[DFT (PBEsol)] BaO6PbZr2 (space group Pmm2, #25), neutral missing oxygen atom (v_O) (6-fold site), 30-atom cell: mean outward shift of the defect site's first shell of neighbours = 0.114 Å, largest shift of a host atom = 0.492 Å
[HSE06@PBE] yellow thallous iodide, nanosheet, 3 layers: electron affinity = 2.8 eV; vs measured: TlI (Cmcm): electron affinity 3 eV
[AM05] L10 NiPt (space group P4/mmm, #123) (remark: doubtful: it includes the strain energy of another functional's geometry): energy of mixing from Ni and Pt in the Fm-3m structure = -71.91 meV/atom
[HSE06@PBE] hexagonal zinc(II) sulfide, (10-10) face, 13.1 Å film: ionization energy = 6.8 eV; vs measured: ZnS (phase not stated): ionisation energy 7.5 eV
[r2SCAN+rVV10] AgP2SbSe6 (space group C2), sheet, 1 layer: ionization energy = 5.6 eV
[PW91] Nb2Zr (space group Fmmm, #69), (010) face, 19.7 Å film: work function = 4.3 eV
[DFT (PBEsol)] rhombohedral Bi (space group R-3m), (11-20) surface, 9.2 Å film (remark: doubtful: it includes the strain energy of another functional's geometry): surface energy = 0.5 J/m2; vs measured: Bi (phase not stated): mean surface energy 0.55 J/m² (523 K)
[DFT (PBE)] ordered Ta0.5Nb0.5Co3 (space group P4/mmm, #123), copper substituting for cobalt (Cu_Co) (next to 8 Co and 4 Ta), 4.17% Cu (remark: doubtful: the average over energy may be far from the value at the Fermi level itself, and can even change the other way): density of states within about 0.4 eV of the Fermi level = 1.041 states/eV per atom
[MACE-MPA-0 (machine-learned potential)] zirconium oxide (space group Pca2_1, #29), (100) face, 5.3 Å film: surface energy = 0.9 J/m2; vs measured: ZrO2 (phase not stated): mean surface energy 0.6 J/m²
[DFT (LDA)] Cu2Mn (space group P-3m1, #164), (0001) face, 12.5 Å film (remark: doubtful): mean distance to the nearest neighbour = 2.430 Å, distance between the film's outermost nuclei = 10.33 Å, shortest distance between two atoms = 2.430 Å
[DFT (r2SCAN)] O4Sn3Zn, nanosheet (remark: doubtful): electron affinity = 2.2 eV
[DFT (PBEsol)] AlB2-type hafnium diboride (space group P6/mmm, #191), neutral interstitial hydrogen atom (H_i), under +1.6% of biaxial strain in the (0001) plane, 24-atom cell, Hf-rich: defect formation energy = 1.5 eV
[DFT (PBEsol)] CeGe2Mn2 (space group I4/mmm, #139), (100) face, 7.9 Å film (remark: doubtful): mean distance to the nearest neighbour = 2.502 Å, distance between the film's outermost nuclei = 6.178 Å, shortest distance between two atoms = 2.351 Å
[DFT (r2SCAN)] O12Pb2SnSr2Ti2Zr (space group I4mm, #107) (remark: doubtful): mean electron mass = 0.78 m_e
[DFT (PBEsol)] CaCuP (space group P6_3/mmc, #194), (11-20) face, 8.0 Å film: ionization energy = 3.7 eV
[DFT (PBEsol)] Cr2NRu2 (space group P4/mmm, #123) (remark: doubtful): volume = 11 Å³/atom
[SevenNet-l3i5 (machine-learned potential)] cadmium diarsenide (space group I4_122, #98), neutral arsenic interstitial (As_i), 24-atom cell, As-rich: defect formation energy = 0.8 eV
[HSE06@PBE] WMoS4 (space group Pmmn): calculated band gap = 1.3 eV; vs measured: WMoS4 (alloy, P63/mmc): band gap 1.4 eV (photoluminescence at ambient conditions)
[DFT (LDA)] B2 NiAl (space group Pm-3m), (110) surface, 10.2 Å film (remark: doubtful: it includes the strain energy of another functional's geometry): surface energy = 2.0 J/m2
[HSE06@PBE] ordered In0.5Al0.5Sb (space group P3m1, #156), (11-20) face, 4.5 Å film: calculated band gap = 2.0 eV
[DFT (LDA)] VCl3 (space group R-3), sheet, 1 layer: density of states within about 0.2 eV of the Fermi level = 0.993 states/eV per atom, spin polarisation near the Fermi level = 100 %, largest spin moment on one atom = 1.807 μB
[DFT (PBEsol)] Hg2Te3Zn (space group Imm2, #44), (010) face, 6.9 Å film (remark: doubtful: it includes the strain energy of another functional's geometry): surface energy = 0.2 J/m2
[DFT (r2SCAN)] MgO6Zn5 (space group P3m1, #156), aluminum substituting for zinc (Al_Zn) (site 2 of 5), 1 in 15: calculated widest gap near the Fermi level = 1.358 eV, calculated gap between filled and empty levels = 0.000 eV
[DFT (PBE)] spinel MnSc2Se4, neutral missing manganese atom (v_Mn), 28-atom cell: calculated widest gap near the Fermi level = 0.551 eV, calculated gap between filled and empty levels = 0.000 eV
[DFT (PBE)] Cr2P3W (space group P-6m2, #187), (11-20) face, 9.3 Å film (remark: doubtful: it includes the strain energy of another functional's geometry): surface energy = 2.4 J/m2
[PBE+D3(BJ)] 2H-PbI2 (space group P-3m1), sheet, 1 layer: cleavage energy = 0.2 J/m2
[DFT (PBEsol)] C3HfNbTa (space group Imm2, #44): volume = 11 Å³/atom
[PW91] ordered Ge1.5Si1.5N4 (space group P-6, #174), neutral missing nitrogen atom (v_N) (next to 3 Ge), 28-atom cell, from the pure elements (remark: doubtful: it includes the strain energy of another functional's geometry): defect formation energy = 2.6 eV
[DFT (PBEsol)] GaSbTe3, nanosheet (remark: doubtful): work function = 4.6 eV
[HSE06@PBE] wurtzite SiGe (space group P63mc), (11-20) surface, 5.9 Å film, hydrogen-capped: electron affinity = 2.6 eV
[SevenNet-0 (machine-learned potential)] AlAs (space group Pa-3), neutral As vacancy, 32-atom cell, Al-rich: defect formation energy = 1.6 eV
[DFT (LDA)] ordered Sn0.5Si0.5O2 (space group Pmn2_1, #31), (100) face, 5.9 Å film: calculated smallest direct gap = 1.586 eV